Computed values

Calculations on HfSeTe [#156] (+1.2% uniaxial deformation along [112̄0]) with r2SCAN+D3(BJ) yield a unit-cell edge length a of 3.860 angstrom, a cell length c of 19.50 angstrom, a ρ_calc of 7.569 g/cm³, a mean nearest-neighbor separation of 2.760 angstrom, a smallest first-neighbour distance of tellurium of 2.857 angstrom and a distance from Te to its farthest first-shell neighbor of 2.887 angstrom.
With GW (G0W0 from PBE), we obtain for Mg2NCl [P63/mmc] a theoretical band gap of 3.81 eV.
With r2SCAN+D4, we obtain for BCu₂InSe₂Te₂ [#1] a formation enthalpy of -0.20 eV atom⁻¹.
As measured, unstrained CaWO4 (I41/a) has a highest zone-centre phonon of 911 cm⁻¹ (room-temperature Raman scattering). Calculations on scheelite calcium tungstate (+1.5% uniaxial deformation along [001]) with r2SCAN (remark: without LO-TO splitting) yield a highest Γ-point phonon frequency of 925 1/cm.
With PBEsol, we obtain for BaCa₃Te₅Zn [#8] a hole effective mass mh* harmonically averaged over directions of 0.359 m_e.
Calculations on chalcopyrite BeGeN₂ with LDA yield a lowest ω_opt(Γ) (< 0 if imaginary) of 258.0 1/cm.
With rVV10, we obtain for SeSnTe₇Zr₃ [#6] a N(E) within ~0.4 eV of EF of 0.365 states/eV per atom, a G_Hill of 14.26 GPa, a modulus of elasticity (Hill average) of 36.67 GPa and a Poisson's ratio (Voigt–Reuss–Hill average) of 0.286.
With r2SCAN+D3(BJ), we obtain for GaInLi₂Se₄ [#82] (+3% uniaxial deformation along [001]) (remark: without LO-TO splitting) a highest Γ-point phonon frequency of 374 1/cm.
Calculations on B20 nickel monosilicide [#198] (ε = +2.4% along [111], all other strain components zero) with PET-OMat-S (machine-learned potential) yield a lowest ω_opt(Γ) (< 0 if imaginary) of 109.6 1/cm.
Calculations on Cr3Si [Fm-3m] with r2SCAN (remark: doubtful) yield a lowest ω_opt(Γ) (< 0 if imaginary) of 214.9 1/cm.
Calculations on TaNiGe2 [P4/mmm] with PBEsol yield a basal-plane resistivity scaling figure of merit (ρ0λ) of 6.374 10⁻¹⁶ Ω m² and a ρλ figure of merit for c-axis transport of 17.90 10⁻¹⁶ Ω m².
With PET-OMAD-S (machine-learned potential), we obtain for CrB-type scandium monosilicide an average volume per atom of 17.6 A^3/atom.
With r2SCAN, we obtain for TiV₅ [#12] a N(E) within ~0.2 eV of EF of 1.641 states/eV per atom.
Calculations on Cs3KLi2P2 [Pm] with r2SCAN yield a unit-cell edge length a of 6.396 angstrom, a lattice parameter b of 6.228 angstrom, a cell length c of 7.109 angstrom, a ρ_calc of 3.159 g/cm³, a mean nearest-neighbor separation of 3.000 angstrom and a conventional unit cell angle β of 107.5 deg.
With r2SCAN+rVV10, we obtain for Co₄Hf₃Zn [#166] a theoretical band gap of 0.00 eV.
Calculations on zirconium dialuminide [#191] (ε = -4.5% along [11̄00], all other strain components zero) with HSEsol (remark: without LO-TO splitting) yield a highest Γ-point phonon frequency of 473 1/cm.
Calculations on AlGaI₈Li₂ [#5] (-0.75% uniaxial deformation along [001]) with r2SCAN yield a unit-cell edge length a of 9.272 angstrom, a lattice parameter b of 11.55 angstrom, a cell length c of 9.216 angstrom, a ρ_calc of 3.788 g/cm³, a mean nearest-neighbor separation of 2.601 angstrom and a smallest first-neighbour distance of lithium of 2.786 angstrom.
Calculations on C₃MoSiTi [#156] with PBEsol yield an elastic stiffness coefficient c33 of 245.5 GPa, an elastic stiffness coefficient c44 of 61.20 GPa, a Poisson's ratio (Voigt–Reuss–Hill average) of 0.363, a longitudinal sound velocity vl (polycrystalline) of 7.649 km s⁻¹, a S-wave velocity of the polycrystalline material of 3.545 km s⁻¹ and a θD from the mean sound velocity of 520.3 K.
Calculations on Pb2GeSn [P3m1] (-0.8% biaxial strain in the (0001) plane) with r2SCAN yield a N(E) within ~0.2 eV of EF of 0.154 states/eV per atom, an E(ε) − E(0) of 0.986 meV per atom and a mean in-plane normal stress in the tension-positive convention of -0.633 GPa.
With PBEsol, we obtain for CaKP [#189] a hole effective mass mh* harmonically averaged over directions of 0.704 m_e.
With vdW-DF, we obtain for LaInTe2 [R3m] (-1% uniaxial strain along [11-20]) an E(ε) − E(0) of 0.419 meV per atom and an axial stress under uniaxial loading (tensile positive) of -0.315 GPa.
Experimentally, BP (F-43m) has a smallest direct gap of 4.25 eV (film, photo- and electroreflectance). Calculations on wurtzite BP [P63mc] (+3% uniaxial strain along [11-20], other dimensions held) with evGW@r2SCAN yield a theoretical lowest direct bandgap of 3.494 eV.
Calculations on CaFO [#12] with PBEsol (remark: doubtful) yield a hole effective mass mh* harmonically averaged over directions of 7.751 m_e.
With LDA, we obtain for O₆SeSnZn [#149] an elastic stiffness coefficient c33 of 196.7 GPa, an elastic stiffness coefficient c44 of 29.48 GPa, a Poisson's ratio (Voigt–Reuss–Hill average) of 0.353, a longitudinal sound velocity vl (polycrystalline) of 5.949 km s⁻¹, a S-wave velocity of the polycrystalline material of 2.836 km s⁻¹ and a θD from the mean sound velocity of 432.3 K.
Calculations on Hf₂InN [#194] ((112̄0)-plane biaxial strain: +3%) with HSE06 yield a lowest ω_opt(Γ) (< 0 if imaginary) of 45.83 1/cm.
Calculations on CoIrLaZr₂ [#63] with BEEF-vdW yield a N(E) within ~0.2 eV of EF of 0.795 states/eV per atom.
Calculations on F₂SeTeY₂ [#12] ((010)-plane biaxial strain: +0.5%) with r2SCAN yield a distance from Y to its farthest first-shell neighbor of 3.013 angstrom and an εzz (z normal to the (010) plane) of -0.351 %.
In the lab, unstrained ZnSiP2 (I-42d) shows a smallest direct gap of 2.96 eV (298 K). With HSE06, we obtain for chalcopyrite-type zinc silicon phosphide ((001)-plane biaxial strain: +1.5%) a theoretical lowest direct bandgap of 1.843 eV.
Calculations on N₂ScY [#129] with LDA yield an elastic stiffness coefficient c44 of 142.5 GPa, a Poisson's ratio (Voigt–Reuss–Hill average) of 0.201, a longitudinal sound velocity vl (polycrystalline) of 8.526 km s⁻¹, a S-wave velocity of the polycrystalline material of 5.218 km s⁻¹ and a θD from the mean sound velocity of 739.9 K.
With PET-OMat-S (machine-learned potential), we obtain for HgLiMgP [#216] a lowest ω_opt(Γ) (< 0 if imaginary) of 81.44 1/cm.
With PBEsol, we obtain for V₃W₅ [#229] a Poisson's ratio (Voigt–Reuss–Hill average) of 0.329, a longitudinal sound velocity vl (polycrystalline) of 5.284 km s⁻¹, a S-wave velocity of the polycrystalline material of 2.667 km s⁻¹ and a θD from the mean sound velocity of 364.0 K.
With HSE06, we obtain for Cs₃FO₄S [#215] a theoretical band gap of 6.16 eV.